DFT results

Formula, Symmetry, Case, Method, Result, observed
TbCrB2, Imma, -, PBE, lattice constant a 4.036 Å; lattice constant b 5.253 Å; lattice constant c 10.14 Å, -
B2 NiAl, Pm-3m, -, PBEsol, lattice constant a 2.863 Å; density 6.064 g/cm³; mean distance to the nearest neighbour 2.479 Å, "a = 2.881 Å (B2), density 5.9 g/cm³ (B2)"
Ti3MoAl8, #44, biaxially strained by +1.5% in the (001) plane, PBEsol, lattice constant a 3.959 Å; lattice constant b 3.982 Å; lattice constant c 23.80 Å; density 4.030 g/cm³; mean distance to the nearest neighbour 2.697 Å; shortest distance from Ti to its first shell of neighbours 2.713 Å, -
MgFeO3, #148, +2% uniaxial strain parallel to [0001], PBEsol, lattice constant a 4.876 Å; lattice constant c 13.84 Å; density 4.479 g/cm³; mean distance to the nearest neighbour 1.899 Å; shortest distance from Fe to its first shell of neighbours 1.871 Å; longest distance from Fe to its first shell of neighbours 1.879 Å, -
LiSbS2, C2/c, +1.6% uniaxial strain along [010], PBEsol, lattice constant a 7.570 Å; lattice constant b 7.729 Å; lattice constant c 6.633 Å; density 4.012 g/cm³; mean distance to the nearest neighbour 2.587 Å; mean transverse strain -0.251 %, "LiSbS2 (C2/c): a = 8.021, b = 7.924, c = 6.699 Å (293 K, powder X-ray diffraction, on the paper's own axes)"
BiO2 (bismuth dioxide), #136, +1.2% uniaxial strain parallel to [001], r2SCAN, lattice constant a 5.087 Å; lattice constant c 3.582 Å; density 8.634 g/cm³; mean distance to the nearest neighbour 2.221 Å; shortest distance from Bi to its first shell of neighbours 2.221 Å; longest distance from Bi to its first shell of neighbours 2.259 Å, -
NaLiTaNbO6, #5, -, PBE, lattice constant a 5.179 Å; lattice constant b 9.744 Å; lattice constant c 5.373 Å; density 4.964 g/cm³; mean distance to the nearest neighbour 2.005 Å; β of the conventional cell 99.45 °, -
Ni4GeSn, P-6m2, at 2.5 GPa, r2SCAN, lattice constant a 4.110 Å; lattice constant c 5.106 Å; density 9.474 g/cm³; mean distance to the nearest neighbour 2.409 Å; shortest distance from Ni to its first shell of neighbours 2.373 Å; longest distance from Ni to its first shell of neighbours 2.712 Å, -
Ge2SiC, #115, -, r2SCAN, lattice constant a 3.570 Å; lattice constant c 5.148 Å; density 4.692 g/cm³; mean distance to the nearest neighbour 2.149 Å; shortest distance from Ge to its first shell of neighbours 2.092 Å; longest distance from Ge to its first shell of neighbours 2.321 Å, -
TiSiC2, #156, +3% uniaxial strain parallel to [1-100], r2SCAN, lattice constant a 3.257 Å; lattice constant c 10.54 Å; density 3.491 g/cm³; mean distance to the nearest neighbour 1.941 Å; shortest distance from Si to its first shell of neighbours 1.888 Å; longest distance from Si to its first shell of neighbours 1.980 Å, -
CuAu-ordered In0.5Ga0.5Sb, -, -2% uniaxial strain parallel to [110], PBEsol, lattice constant a 4.440 Å; lattice constant c 6.366 Å; density 5.666 g/cm³; mean distance to the nearest neighbour 2.701 Å; shortest distance from Sb to its first shell of neighbours 2.669 Å; longest distance from Sb to its first shell of neighbours 2.797 Å, -
Lu4AlNbO10, #9, biaxially strained by +1.5% in the (001) plane, PBE, lattice constant a 15.08 Å; lattice constant b 6.957 Å; lattice constant c 10.59 Å; density 6.897 g/cm³; mean distance to the nearest neighbour 1.942 Å; shortest distance from Al to its first shell of neighbours 1.779 Å, -